First-principles data

Within r2SCAN, cubic La4Ni3PtBi4 (P-43m) is found to have an electron effective mass m* of 0.32 m_e. tetragonal YTi2Rh3 (P4/mmm) was studied in r2SCAN, where its atomic volume equals 16.5 Å³/atom. Within r2SCAN, trigonal Ca3Se2Te (P-3m1) is found to have a hole effective mass (harmonic mean over directions) of 0.448 m_e, an isotropic shear modulus μ (Hill approximation) of 32.23 GPa, a polycrystalline Young's modulus (Hill) of 78.81 GPa, a single-crystal elastic constant C11 of 87.78 GPa and a single-crystal elastic constant C12 of 24.13 GPa. cubic FeCoAl2 (Fm-3m) (5 GPa) was studied in PBEsol, where its density of states within about 0.2 eV of the Fermi energy equals 0.889 states/eV per atom, its mean magnitude of the group velocity on the Fermi surface equals 2.972 10⁵ m/s, its isotropic shear modulus μ (Hill approximation) equals 137.2 GPa, its polycrystalline Young's modulus (Hill) equals 339.5 GPa, its single-crystal elastic constant C11 equals 356.1 GPa and its single-crystal elastic constant C12 equals 145.7 GPa. Within PBEsol, rhombohedral K3TaSeTe3 (R3m) (remark: doubtful) is found to have a static k value of 9.3. Within r²SCANh, rhombohedral Al2O3 (R-3) is found to have a calculated direct band gap of 7.843 eV. Experimentally, Al2O3 (sapphire, R-3c) has a band gap of 9.0 eV. orthorhombic Nb3MoRu2 (Cmmm) (+1.5% equibiaxial strain in (001), other strain components zero) was studied in LAK, where its density of states within about 0.2 eV of the Fermi energy equals 0.632 states/eV per atom. orthorhombic HfSnO4 (Cmmm) was studied in HSE06, where its calculated band-gap energy equals 4.12 eV. geikielite (MgTiO3) (R-3) (uniaxial strain ∥ [0001]: -4.5%) was studied in MS1, where its E(ε) − E(0) equals 16.84 meV atom⁻¹ and its σ_uniaxial (tensile > 0) equals -11.38 GPa. Cs2Li2HfSe4 (C222) was studied in PET-MAD-S 1.6 (machine-learned potential), where its enthalpy of formation equals -1.54 eV/atom. FeSi-type RuSi (P213) (-1.5% uniaxial strain along [001]) was studied in rVV10 (remark: without LO-TO splitting), where its highest Γ-point phonon frequency equals 430 cm-1. Within PBEsol, tetragonal Rb2CdF2I2 (I4/mmm) (biaxially strained by -1.5% in the (001) plane) is found to have an E(ε) − E(0) of 2.656 meV atom⁻¹ and a mean in-plane stress σ∥ (positive = tensile) of -1.045 GPa. Within r2SCAN, layered LiNbO2 (biaxially strained by +2.4% in the (11-20) plane) is found to have an atomic volume of 9.9 Å³/atom. Experiment gives unstrained LiNbO2 (P63/mmc) a volume of 9.66 Å³/atom (diffraction). hexagonal CaAuGe (P-6m2) was studied in PBEsol, where its D_calc equals 8.232 g cm⁻³, its ⟨dNN⟩ equals 2.772 Å, its a-axis lattice constant equals 4.473 Å, its c equals 3.604 Å and its mean Ca-site bond distance (CN = 12) equals 3.149 Å. orthorhombic W2MoSi (Ama2) was studied in PBEsol (remark: without LO-TO splitting), where its highest Γ-point phonon frequency equals 334 cm-1. Within optB88-vdW, tetragonal RuCu4Al5 (P4/mmm) is found to have a density of states within about 0.2 eV of the Fermi energy of 0.210 states/eV per atom. B2PSb (R3m) was studied in HSE06, where its atomic volume equals 14.7 Å³/atom. Within N12, monoclinic CsLiCdO2 (C2/m) is found to have an average ε∞ of 3.930 and a static refractive index n(0) averaged over directions of 1.982. Within r2SCAN, tetragonal BSi2As (I-42d) (remark: without LO-TO splitting) is found to have a highest Γ-point phonon frequency of 754 cm-1. orthorhombic WPdNi (Cmcm) was studied in LDA, where its density of states within about 0.2 eV of the Fermi energy equals 0.649 states/eV per atom. triclinic AsSBr (P-1) (4 GPa) was studied in optB88-vdW, where its calculated direct band gap equals 1.312 eV. Within r2SCAN, BaSiF (R-3m) is found to have a D_calc of 4.432 g cm⁻³, a ⟨dNN⟩ of 2.597 Å, an a-axis lattice constant of 4.174 Å, a c of 27.48 Å and a Si-site bond distance averaged over the first neighbor shell of 2.544 Å. cubic CaYCuSi (F-43m) was studied in HSEsol, where its frequency of the lowest Γ-point optical mode (negative values denote imaginary frequencies) equals 96.90 cm-1. Within HSE06+BSE, scheelite SrWO4 (I41/a) (+0.8% uniaxial strain along [110]) is found to have an Eb (lowest direct exciton) of 1.804 eV, an energy of the lowest optically active exciton of 4.591 eV and a BSE refractive index at 589 nm of 1.947. When unstrained SrWO4 (scheelite, I41/a) is measured, the refractive index is 1.9267 (single crystal, at 435.8 nm, in the basal plane, minimum deviation prism).